Calculated properties

Heusler MnNi2Ge; PBEsol; mass density: 8.702 g/cm3; mean nearest-neighbour (NN) spacing: 2.476 Å; cell parameter a: 5.718 Å; avg. NN distance at the Ni site (8 neighbors): 2.476 Å [lab value: a = 5.822 Å (L2_1 Heusler, cubic, 300 K, x-ray diffraction)]
Pb7SeTe6 in C2/m, no. 12; PBEsol (remark: doubtful); directionally averaged hole effective mass (harmonic mean): 0.109 mₑ
Hf2SnPtS8 in P2/m, no. 10, -2.4% uniaxial strain along [100]; HSE06@PBE; theoretical minimum vertical band gap: 1.596 eV
Re4STe7 in P3m1, no. 156; MS2 (remark: doubtful); net magnetic moment μ: 0.19 μB per atom
WN in P-6m2, no. 187, on the lattice of NbN; PW91+SOC; density of states within about 0.2 eV of the Fermi energy: 0.569 states/eV per atom; average vF: 6.078 10⁵ m/s
TaCrN2 in P4/mmm, no. 123, +4.5% biaxial strain in the (001) plane; optB86b-vdW; net magnetic moment μ: 0.67 μB per atom
rocksalt MgO, +1.5% uniaxial strain along [110], other dimensions held; PBE; lowest optical phonon frequency at Γ (imaginary shown as negative): 350.0 cm-1; orientationally averaged electronic relative permittivity εr,∞: 3.185; directionally averaged long-wavelength refractive index: 1.784 [lab value: unstrained MgO (Fm-3m): electronic permittivity 2.95 (table mostly at 300 K); unstrained MgO (fcc, Fm-3m): refractive index 1.736 (at 589 nm)]
TaWO4 in P-6m2, no. 187; PBE; density of states within about 0.2 eV of the Fermi energy: 0.506 states/eV per atom
ScB5N6 in P-6m2, no. 187; PBE+D3(BJ); atomic volume: 10.1 Å3/atom
CuCo2AlO4 in C2/m, +1% biaxial strain in the (001) plane; PET-OMat-S (machine-learned potential); atomic volume: 10.3 Å3/atom
ZrTiGe2 in Cmmm, no. 65; PBE; mass density: 6.630 g/cm3; mean nearest-neighbour (NN) spacing: 2.670 Å; cell parameter a: 3.857 Å; b: 4.869 Å; lattice constant c: 7.585 Å; avg. NN distance at the Zr site (12 neighbors): 3.010 Å
Hf2ZrTiO8 in Cm, no. 8, +1.5% uniaxial strain along [001]; PBEsol; atomic volume: 13.3 Å3/atom